defect chalcopyrite HgIn2Se4: theory against experiment

Lattice constant c
- calculated, revPBE: 11.96 Å
- calculated, optB88-vdW: 11.72 Å
- calculated, revPBE+D3: 11.52 Å
- calculated, PBE0: 11.66 Å
- calculated, r2SCAN+D3: 11.58 Å
- calculated, LDA: 11.41 Å
- calculated, vdW-DF3-opt2: 11.63 Å
- calculated, PBE+D3: 11.59 Å
- calculated, PBE: 11.8 Å
- calculated, r2SCAN: 11.65 Å
- calculated, HSE06: 11.68 Å
- calculated, RPBE: 12.02 Å
- calculated, r2SCAN0: 11.61 Å
- calculated, PBEsol: 11.54 Å
- expt.: 11.8 Å
- expt.: 11.78 Å (tetragonal)
- expt.: 11.7 Å (defect chalcopyrite, 298 K)
- expt.: 11.66 Å (tetragonal)

Lattice constant a
- calculated, rev-vdW-DF2: 5.901 Å
- calculated, r2SCAN: 5.944 Å
- calculated, vdW-DF2: 6.162 Å
- calculated, revTPSS: 5.931 Å
- calculated, PBE: 6.015 Å
- calculated, LDA: 5.757 Å
- calculated, BEEF-vdW: 6.074 Å
- calculated, optB86b-vdW: 5.891 Å
- calculated, HSEsol: 5.856 Å
- calculated, AM05: 5.917 Å
- calculated, HSE06: 5.952 Å
- calculated, PBE0: 5.948 Å
- calculated, PBEsol: 5.846 Å
- calculated, vdW-DF3-opt2: 5.881 Å
- expt.: 5.77 Å (tetragonal)
- expt.: 5.764 Å (defect chalcopyrite, 298 K)

Volume
- calculated, PBE: 30.48 Å³/atom
- calculated, PET-OMAD-S (machine-learned potential): 28.23 Å³/atom
- calculated, revPBE+D3: 27.87 Å³/atom
- calculated, RPBE: 32.55 Å³/atom
- calculated, PBEsol: 28.18 Å³/atom
- calculated, BEEF-vdW: 31.23 Å³/atom
- calculated, LDA: 26.95 Å³/atom
- calculated, r2SCAN+D4: 28.87 Å³/atom
- calculated, PBE0: 29.47 Å³/atom
- calculated, AM05: 29.11 Å³/atom
- calculated, vdW-DF-cx: 28.29 Å³/atom
- calculated, r2SCAN: 29.42 Å³/atom
- calculated, HSE06: 29.64 Å³/atom
- calculated, HSE06+D3: 27.49 Å³/atom
- expt.: 28.00 Å³/atom (diffraction)

Density
- calculated, HSE06+D3: 6.44 g/cm³
- calculated, r2SCAN: 6.02 g/cm³
- calculated, PBE: 5.795 g/cm³
- calculated, PBEsol: 6.264 g/cm³
- calculated, r2SCAN+rVV10: 6.2 g/cm³
- calculated, HSE06: 5.97 g/cm³
- expt.: 6.3 g/cm³ (defect chalcopyrite)
- expt.: 6.331 g/cm³ (tetragonal, calculated from lattice parameters)

Band gap
- calculated, GW (G0W0@r2SCAN): 1.64 eV
- calculated, PBE: 0.63 eV
- calculated, LAK: 1.20 eV
- calculated, HSE06, corrected for spin-orbit coupling: 1.35 eV
- calculated, PBE0: 2.09 eV
- calculated, r2SCAN: 1.04 eV
- calculated, BEEF-vdW: 0.65 eV
- calculated, r2SCAN+rVV10, corrected for spin-orbit coupling: 0.88 eV
- calculated, revPBE+D3: 0.64 eV
- calculated, G0W0@PBE, on the r2SCAN+rVV10 structure: 1.41 eV
- calculated, r2SCAN0, on the r2SCAN+rVV10 structure: 2.28 eV
- calculated, HSE06: 1.45 eV
- calculated, B3LYP, on the r2SCAN+rVV10 structure: 1.69 eV
- calculated, GW (G0W0@PBE): 1.22 eV
- expt.: 1.58 eV (experimental column of Table 2)
- expt.: 1.45 eV